DFT results

Task: estimate the SevenNet-0 (machine-learned potential) result for TaN (P-62m) (-3% biaxial strain in the (0001) plane).
Answer: mean atomic volume 11.2 Å3/atom
In the lab, unstrained TaN (P-62m) shows a volume of 11.34 Å³/atom (diffraction).

Q: What does PET-OMAD-S (machine-learned potential) give for body-centered cubic gold?
A: The elastic stiffness coefficient c$_{11}$ is 155.9 GPa, the elastic stiffness coefficient c$_{12}$ is 169.2 GPa and the elastic stiffness coefficient c$_{44}$ is 57.31 GPa.

Task: estimate the DFT (PBEsol) result for HfV$_3$O$_8$ (C2/m, no. 12).
Answer: heat of formation -2.59 eV/atom

Q: What does DFT (PBEsol) give for NaVP2S7 (C2, #5)?
A: The largest local magnetic moment (spin contribution) is 1.712 μ_B.

Task: estimate the PET-MAD-S 1.6+D3(BJ) (machine-learned potential) result for Hf$_2$ZrS$_3$Se$_3$ (P3m1, no. 156).
Answer: polycrystalline shear modulus in the Voigt-Reuss-Hill approximation 23.33 GPa, VRH Young's modulus 56.73 GPa, elastic stiffness coefficient c$_{11}$ 126.0 GPa, elastic stiffness coefficient c$_{12}$ 22.43 GPa, elastic stiffness coefficient c$_{13}$ 8.98 GPa and elastic stiffness coefficient c$_{33}$ 31.95 GPa

Q: What does DFT (PBEsol) give for Co2P (Fm-3m)?
A: The D(E) averaged from about 0.2 eV below to about 0.2 eV above E$_F$ is 0.509 states/eV per atom and the average Fermi velocity is 5.014 10⁵ m/s.

Task: estimate the WC result for GeSiO$_4$ (P6$_3$, no. 173) (at 9 GPa).
Answer: conduction-band effective mass 0.53 m_e

Task: estimate the optB88-vdW result for yttrium oxyiodide (P4/nmm, no. 129).
Answer: theoretical E$_g$ 3.35 eV

Q: What does PET-MAD-S 1.6 (machine-learned potential) give for Si$_5$C (I$\bar{4}$m2, no. 119) (+1% strain applied along the [001] axis)?
A: The mean atomic volume is 16.4 Å3/atom.

Q: What does DFT (LDA) give for GeZnO2 (P4/nmm) (remark: doubtful: it includes the strain energy of another functional's geometry)?
A: The heat of formation is -1.26 eV/atom.

Task: estimate the DFT (PBEsol) result for CrCS (Pmn2$_1$, no. 31).
Answer: mean atomic volume 10.8 Å3/atom

Task: estimate the DFT (PBEsol) result for Y$_2$AsPSe$_8$ (I$\bar{4}$m2, no. 119) (remark: doubtful).
Answer: D(E) averaged from about 0.4 eV below to about 0.4 eV above E$_F$ 0.264 states/eV per atom

Q: What does DFT (PBEsol) give for GeSi$_7$ (R3m, no. 160) ([0001] axis strained by +3%, remaining dimensions unchanged)?
A: The mean NN distance is 2.380 Å, the minimum distance from Si to its nearest neighbors is 2.375 Å and the maximum first-shell bond length around silicon is 2.451 Å.

Task: estimate the DFT (PBE) result for FeTeS (Pmn2$_1$, no. 31).
Answer: mean atomic volume 17.7 Å3/atom

Q: What does DFT (PBEsol) give for MnZnS$_2$ (Cm, no. 8) ((001) plane strained biaxially by +1%, remaining dimensions unchanged)?
A: The net magnetization is 0.00 μB/atom.

Task: estimate the DFT (PBEsol) result for Ce$_2$RuAlO$_6$ (P4/mmm, no. 123).
Answer: spin polarization P close to the Fermi level 81.98 % and largest local magnetic moment (spin contribution) 0.802 μ_B

Q: What does r2SCAN+rVV10 give for PZT 50/50 (P4mm, no. 99) (-2.4% (001) biaxial strain)?
A: The mean atomic volume is 13.5 Å3/atom.

Q: What does PET-OMat-S (machine-learned potential) give for LuYOsMg (F$\bar{4}$3m, no. 216) (+1.6% strain applied along the [110] axis)?
A: The strain-induced change in total energy is 1.373 meV/atom and the applied uniaxial stress (σ > 0 for tension) is 1.301 GPa.

Task: estimate the DFT (r2SCAN) result for a 2D sheet of zirconium disulfide (using the SnS$_2$ cell parameters).
Answer: theoretical E$_g$ 1.58 eV

Q: What does DFT (PBEsol) give for GeSi2N4 (Imma) (+0.8% biaxial strain in the (001) plane)?
A: The maximum first-shell bond length around germanium is 1.972 Å and the perpendicular strain ε$_⊥$ along the (001) normal is -0.589 %.

Q: What does DFT (PBEsol) give for Mn$_2$ZrTiO$_6$ (R3, no. 146) (+1.2% (0001) biaxial strain) (remark: not the ground state)?
A: The a-axis length is 5.330 Å, the length of lattice vector c is 13.89 Å, the density is 5.026 g/cm^3, the mean NN distance is 2.008 Å, the minimum distance from Ti to its nearest neighbors is 1.924 Å and the maximum first-shell bond length around titanium is 2.061 Å.

Task: estimate the MS2 result for rutile titanium dioxide (P4$_2$/mnm, no. 136) (+2% strain applied along the [100] axis).
Answer: theoretical E$_g$ 2.30 eV
Measurements on unstrained TiO2 (rutile, P42/mnm) find a band gap of 3.0 eV.

Q: What does PBE+D3(BJ) give for phenacite-type germanium nitride (relaxed from P63)?
A: The heat of formation is -0.11 eV/atom.
Experimentally, Ge3N4 (phase not stated) has a formation enthalpy of -15.7 kcal/mol (298 K).

Task: estimate the PET-OMat-S (machine-learned potential) result for In$_2$GaAuSb$_4$ (R3m, no. 160).
Answer: mean atomic volume 33.1 Å3/atom

Q: What does DFT (PBEsol) give for Hf$_2$MoSi$_6$ (I4/mmm, no. 139)?
A: The mean atomic volume is 14.9 Å3/atom.

Q: What does DFT (r2SCAN) give for SnSi3O8 (P3) (+3% biaxial strain in the (0001) plane) (remark: doubtful)?
A: The orientationally averaged effective hole mass (harmonic average) is 1.624 m_e.

Q: What does DFT (PBE) give for barium diselenide (Cmcm, no. 63)?
A: The theoretical lowest direct band-gap energy E$_{dir}$ is 1.195 eV.

Task: estimate the PET-OMat-S (machine-learned potential) result for BiFeO3 (R3c) (remark: not the ground state).
Answer: mean atomic volume 12.9 Å3/atom
Experimentally, it has a volume of 12.48 Å³/atom (diffraction).

Q: What does PET-MAD-S 1.6 (machine-learned potential) give for LiBeBi (P6$_3$/mmc, no. 194)?
A: The mean atomic volume is 20.9 Å3/atom.

Q: What does DFT (PBE) give for RhNiAl$_2$ (P4/mmm, no. 123)?
A: The compression modulus is 176 GPa.

Q: What does PBE+D3 give for Cu$_3$AsS$_4$ (Pmn2$_1$, no. 31)?
A: The theoretical E$_g$ is 0.00 eV.
In experiments on it, the band gap is 1.24 eV.

Q: What does DFT (r2SCAN) give for Al$_2$PAs (P$\bar{4}$m2, no. 115)?
A: The mean atomic volume is 21.6 Å3/atom.